monoclinic CoV$_2$O$_6$ (cobalt metavanadate) [#14]; DFT (r2SCAN); density: 4.79 g/cm³; energy above competing phases: 24 meV/atom; cohesive energy: 5.67 eV/atom
Hf3Zr2BeSb3 [P63/mcm]; r²SCAN+rVV10; net magnetic moment: 0.00 μB/atom
monoclinic MgAl$_2$S$_4$ (magnesium thioaluminate) [#7]; r²SCAN+rVV10; volume: 21.8 Å³/atom; vs experimental value: MgAl2S4 (Pnma): volume 19.10 Å³/atom (diffraction)
rhombohedral O$_6$Rb$_2$SrTe$_2$ [#166]; r²SCAN+rVV10; density: 4.57 g/cm³; energy above competing phases: 26 meV/atom; cohesive energy: 4.20 eV/atom
triclinic Cd$_3$Cs$_2$Nb$_2$S$_9$ [#1], gap: G0W0, wavelength: 589, thickness: 500; G0W0 from r²SCAN; computed band gap by G0W0 to which the spectrum is moved: 3.59 eV
Fe3NiB2 [Fmm2]; DFT (r2SCAN); largest atomic moment: 2.56 μB; magnetisation: 1.60 T; size of the spin polarisation at Fermi level: 43 %; lead of parallel spins over the best other order: 121 meV per magnetic atom
cubic Cl$_3$HgRb [#221]; r²SCAN+rVV10; density: 4.51 g/cm³; energy above competing phases: 44 meV/atom; cohesive energy: 2.53 eV/atom
orthorhombic LiO$_4$PdV [#74]; DFT (r2SCAN); volume: 12.7 Å³/atom
orthorhombic BrClHg [#19]; r²SCAN+rVV10; density: 5.80 g/cm³; energy above competing phases: 17 meV/atom; cohesive energy: 1.86 eV/atom; vs experimental value: BrClHg (phase not stated): density 5.72 g/cm³
CsTlBiBr5 [Ima2]; r²SCAN+rVV10; net magnetic moment: 0.00 μB/atom
Sr3Mn2O7 [I4/mmm]; r²SCAN+rVV10; density: 5.65 g/cm³; energy above competing phases: 5 meV/atom; cohesive energy: 5.51 eV/atom
trigonal NiSr$_8$Y [#164]; DFT (r2SCAN); density: 2.89 g/cm³; cohesive energy: 2.37 eV/atom; states at Fermi level: 0.66 per eV per atom
orthorhombic Mg$_3$PdRu$_5$Sn$_3$ [#44]; DFT (r2SCAN); density: 9.21 g/cm³; energy above competing phases: 8 meV/atom; cohesive energy: 4.45 eV/atom; states at Fermi level: 0.58 per eV per atom
monoclinic Ca$_4$FeO$_5$ [#5]; r²SCAN+U; largest atomic moment: 3.45 μB; magnetisation: 0.00 T; lead of parallel spins over the best other order: -15 meV per magnetic atom
orthorhombic HgMn$_2$NiSe$_4$ [#31]; DFT (r2SCAN); net magnetic moment: 1.00 μB/atom
trigonal Cl$_{26}$Mn$_{12}$Ni [#147]; r²SCAN+U+rVV10; formation energy: -1.57 eV/atom
tetragonal AuS$_2$Tl [#127]; r²SCAN+rVV10; density: 7.98 g/cm³; energy above competing phases: 10 meV/atom; cohesive energy: 3.31 eV/atom
hexagonal AgCsPt [#194]; DFT (r2SCAN); computed least direct gap: 0.25 eV
hexagonal Hg (elemental mercury) [#191], ISPIN = 1; DFT (r2SCAN); density: 12.62 g/cm³; cohesive energy: 0.47 eV/atom; states at Fermi level: 0.274 per eV per atom; vs experimental value: Hg (solid, R-3m): density 14.19 g/cm³ (solid, below melting point), cohesive energy 68 kJ/mol
orthorhombic CoCsO$_2$ [#63]; r²SCAN+rVV10; bulk modulus: 38 GPa
tetragonal Li$_2$PtF$_6$ (lithium hexafluoroplatinate(IV)) [#136]; r²SCAN+rVV10; formation energy: -2.37 eV/atom
NbTeSCl2 [Cm]; r²SCAN+rVV10; net magnetic moment: 0.00 μB/atom
tetragonal EuNaNbO$_5$Rb [#129]; DFT (r2SCAN); net magnetic moment: 0.00 μB/atom
NaAuTe [P63/mmc]; DFT-PBE; volume: 27.8 Å³/atom; vs experimental value: volume 25.54 Å³/atom (diffraction)
tetragonal Os$_2$P$_2$Y [#139]; DFT (r2SCAN); volume: 15.8 Å³/atom
Ti5V2B12 [Immm]; DFT (r2SCAN); density: 4.78 g/cm³; energy above competing phases: 14 meV/atom; cohesive energy: 6.69 eV/atom; states at Fermi level: 0.14 per eV per atom
rhombohedral Ag$_3$FeI$_6$ [#148]; r²SCAN+rVV10; largest atomic moment: 3.80 μB; magnetisation: 0.00 T; lead of parallel spins over the best other order: -17 meV per magnetic atom
Cs3Na(CN)2 [P-3m1]; DFT (r2SCAN); formation energy: -0.20 eV/atom
trigonal Co$_2$Li$_7$O$_7$ [#162]; DFT (r2SCAN) (remark: the magnetic order is undecided); net magnetic moment: 0.06 μB/atom
orthorhombic MgCrO$_4$ (magnesium chromate) [#63]; DFT-PBE; density: 3.07 g/cm³; cohesive energy: 5.18 eV/atom
orthorhombic CsLaTe$_3$Zn [#63]; DFT (r2SCAN); formation energy: -1.38 eV/atom
orthorhombic AlGd$_2$Ni$_2$ [#71]; DFT (r2SCAN) (remark: the magnetic order is undecided); largest atomic moment: 7.14 μB; magnetisation: 0.00 T; size of the spin polarisation at Fermi level: 0.0 %; lead of parallel spins over the best other order: -2 meV per magnetic atom